CuO (cupric oxide) in F-43m
functional: PBE
DOS within ~0.2 eV of E<sub>F</sub>: 1.206 states/eV per atom
⟨v<sub>F</sub>⟩: 2.730 10⁵ m/s

PtCdSeTe in P4/mmm
functional: LDA
DOS within ~0.2 eV of E<sub>F</sub>: 0.407 states/eV per atom
⟨v<sub>F</sub>⟩: 8.736 10⁵ m/s

ZrSnSe<sub>4</sub>, two-dimensional crystal
functional: PBE
DOS within ~0.2 eV of E<sub>F</sub>: 0.194 states/eV per atom

Co6TaGeSi in P-6, spins alternating (0001) planes
functional: PBEsol
DOS within ~0.2 eV of E<sub>F</sub>: 1.248 states/eV per atom
largest local magnetic moment (spin contribution): 0.000 μ_B
energy relative to the ferromagnetically initialized state: 5.33 meV per Co atom

AuAlTe<sub>2</sub> in P3m1
functional: PBEsol
DOS within ~0.2 eV of E<sub>F</sub>: 0.272 states/eV per atom
⟨v<sub>F</sub>⟩: 3.324 10⁵ m/s

ordered Hf<sub>0.5</sub>Zr<sub>0.5</sub>NbN<sub>2</sub> in Pmm2, biaxially strained by -1% in the (001) plane
functional: r²SCAN+rVV10
DOS within ~0.2 eV of E<sub>F</sub>: 0.413 states/eV per atom

PtAuGe<sub>2</sub> in Pnnm
functional: PBEsol
DOS within ~0.2 eV of E<sub>F</sub>: 0.380 states/eV per atom

Sn<sub>2</sub>SbNbO<sub>6</sub> in P4/mmm
functional: PBE
DOS within ~0.2 eV of E<sub>F</sub>: 0.222 states/eV per atom

rutile copper(II) fluoride in P4<sub>2</sub>/mnm
functional: LAK
DOS within ~0.2 eV of E<sub>F</sub>: 0.488 states/eV per atom
spin polarization near the Fermi level: -100 %
largest local magnetic moment (spin contribution): 0.774 μ_B
expt.: CuF2 (monoclinic distorted rutile, P21/c): ordered moment = 0.75 μB (for Cu, neutron powder diffraction)

La<sub>2</sub>GaAl<sub>2</sub>As in Imm2, biaxially strained by +2.4% in the (001) plane
functional: PBE
DOS within ~0.2 eV of E<sub>F</sub>: 0.255 states/eV per atom
E<sub>strained</sub> − E<sub>unstrained</sub>: 9.289 meV/atom
average in-plane stress (tensile positive): 2.450 GPa

ordered W<sub>0.8</sub>Mo<sub>0.2</sub>N in P-6m2, +1% [0001] uniaxial strain
functional: LDA (VWN)
DOS within ~0.2 eV of E<sub>F</sub>: 0.535 states/eV per atom

Nb<sub>4</sub>VN<sub>5</sub> in C2/m
functional: r2SCAN
remark: not the ground state
DOS within ~0.2 eV of E<sub>F</sub>: 0.461 states/eV per atom
spin polarization near the Fermi level: 20.74 %
largest local magnetic moment (spin contribution): 1.500 μ_B